First-principles data

According to r2SCAN, triclinic ordered Zn₀.₅Hg₀.₅Se₀.₂₅S₀.₇₅ (space group P1, #1) has a frequency of the lowest Γ-point optical mode (negative values denote imaginary frequencies) of 24.25 cm⁻¹.
At the AM05 level, SnGe4O9 (space group C2) (remark: doubtful) shows a reciprocal of the direction-averaged inverse hole effective mass of 3.583 m_0.
At the PBEsol level, In2MnCdF6 (space group Fm-3m) (remark: not the ground state) shows a magnetic moment per atom of 0.50 Bohr magnetons per atom.
At the r2SCAN level, triclinic Sn₂Ge₄Si₃C₃ (space group P1, #1) shows an average DOS within approximately ±0.4 eV of the Fermi level of 0.108 states/eV per atom, a highest zone-center phonon frequency of the computed cell of 610.0 cm⁻¹ and a ΔE_mix vs. R3m Ge₂SiC and R3m Sn₂SiC of 22.65 meV atom⁻¹.
At the PBEsol level, hexagonal Sc₂AsTe (space group P6₃/mmc, #194) shows an average DOS within approximately ±0.2 eV of the Fermi level of 0.515 states/eV per atom.
According to PBEsol, RuW2N3 (space group R32) has a frequency of the lowest Γ-point optical mode (negative values denote imaginary frequencies) of -167.8 cm⁻¹.
At the HSE06 level, Zr2TaRu6In3 (space group Cmmm) shows an isotropic aggregate VS of 3.074 km/s and a Debye temperature ΘD from the average sound velocity of 401.3 K.
According to r2SCAN, trigonal Au₉CdIn₂ (space group P3̄m1, #164) (remark: without LO-TO splitting) has a maximum zone-center phonon frequency (no LO-TO splitting) of 134 cm⁻¹.
Experiment gives TiO2 (anatase, I41/amd) a band gap of 3.2 eV. According to HISS, pyrite TiO₂ has a theoretical energy gap of 3.69 eV.
At the SevenNet-0 (machine-learned potential) level, cubic Sr₂RuInO₆ (space group Fm3̄m, #225) (remark: not the ground state) shows a frequency of the lowest Γ-point optical mode (negative values denote imaginary frequencies) of -178.1 cm⁻¹.
According to MACE-MPA-0 (machine-learned potential), tetragonal TiNbAu (space group P4/nmm, #129) (under uniaxial strain of +0.8% in the [100] direction) has a frequency of the lowest Γ-point optical mode (negative values denote imaginary frequencies) of 76.76 cm⁻¹.
At the ωB97X level, monoclinic Na₂CuAg₃Cl₆ (space group C2, #5) ((100) in-plane biaxial strain of -2.4%) shows a theoretical energy gap of 7.45 eV.
Measurements on unstrained Al4SiC4 (P63mc) find a volume of 11.20 Å³/atom (298 K, diffraction). According to PBEsol, hexagonal Al₄SiC₄ (space group P6₃mc, #186) (under uniaxial strain of +1.5% in the [112̄0] direction) has a volume per atom of 11.3 Å3/atom.
At the rev-vdW-DF2 level, monoclinic TeSe₂ (space group C2, #5) (under biaxial strain of -2.25% in the (010) plane, other dimensions fixed) (remark: doubtful: two programs disagree under rev-vdW-DF2) shows a theoretical lowest direct band-gap energy E_dir of 0.431 eV.
According to r2SCAN+D3(BJ)-ATM, RbRhS2 (space group P-3m1) has an electron effective mass of 0.46 m_0.
According to MACE-MPA-0+D3(BJ) (machine-learned potential), tetragonal Mg₅OSe₄ (space group I4̄m2, #119) has a frequency of the lowest Γ-point optical mode (negative values denote imaginary frequencies) of 44.18 cm⁻¹.